Calculated properties

HSE06 predicts that ordered GaSb0.25P0.75 (space group P-43m) has a ΔEf of -0.39 eV atom⁻¹.
SevenNet-l3i5+D3(BJ) (machine-learned potential) gives Rb2H2Se (space group C2/c) a ΔEf of -0.61 eV atom⁻¹.
r2SCAN gives Sc2InYN4 (space group R3m) a lowest Γ-point phonon frequency excluding acoustic modes (imaginary reported as negative) of 101.4 cm-1, a lattice thermal conductivity at 300 K, averaged over x, y and z of 9.224 W/mK, an in-plane (⊥ c) lattice thermal conductivity at 300 K of 10.94 W/mK and a directionally averaged lattice thermal conductivity at 300 K without isotope scattering of 9.229 W/mK.
vdW-DF3-opt2 gives hexagonal InGaO3 (space group P63/mmc) an average volume per atom of 11.7 A^3/atom. Experimentally, it has a volume of 11.42 Å³/atom (diffraction).
PBEsol gives MoPtGe (space group P21/m) (remark: without LO-TO splitting) a top zone-centre optical mode of 256 cm-1.
r2SCAN predicts that Hf2NbV5S12 (space group P1) has a lowest Γ-point phonon frequency excluding acoustic modes (imaginary reported as negative) of 67.84 cm-1.
PET-OMat-S (machine-learned potential) gives Cu3AsSe3S (space group R3m) a G_VRH of 17.83 GPa, a polycrystalline Young's modulus (Hill) of 49.05 GPa, a maximum zone-centre vibrational frequency of the computational cell of 282.2 cm-1, an E_mix (ref. Cu3AsS4 and Cu3AsSe4, both P-43m) of 4.312 meV/atom, a Poisson's ratio (Voigt–Reuss–Hill average) of 0.375 and a polycrystalline longitudinal sound velocity of 4.133 km s⁻¹.
r2SCAN predicts that monoclinic magnesium tungstate (remark: without LO-TO splitting) has a top zone-centre optical mode of 921 cm-1. When MgWO4 (P2/c) is measured, the highest zone-centre phonon is 917 cm⁻¹ (Raman spectroscopy).
PET-OMat-S (machine-learned potential) gives GaAlB2Sb4 (space group Pmm2) (under biaxial strain of +3% in the (001) plane) (remark: without LO-TO splitting) a top zone-centre optical mode of 481 cm-1.
HSE06 gives Pb4SnTe5 (space group R-3m) (under biaxial strain of -3% in the (0001) plane) a calculated Eg (direct) of 0.770 eV. Measurements on Pb0.8Sn0.2Te (alloy, Fm-3m) find a band gap of 0.21 eV (300 K, p-type, near-surface region, from extrapolation of capacitance curve, electrolyte capacitance-voltage).
PET-OMat-S (machine-learned potential) gives Y3Pt2NiGa3 (space group P-62m) an average volume per atom of 19.3 A^3/atom.
rVV10 predicts that ZrTe2S6 (space group C2/m) has an average volume per atom of 25.0 A^3/atom.
r2SCAN gives CdTlGaSe2Te2 (space group C2) (same cell size and shape as CdInGaSe2Te2) (remark: doubtful) a static relative permittivity of 13.6.
PBEsol predicts that La2SnSe (space group R-3m) (remark: without LO-TO splitting) has a top zone-centre optical mode of 151 cm-1.
r2SCAN predicts that KMg4P3 (space group R-3m) has a hole conductivity effective mass (directional harmonic mean) of 0.475 m_0.
r2SCAN predicts that CdAlSbSe (space group R3m) (under biaxial strain of -2% in the (0001) plane) has a calculated band gap of 0.84 eV.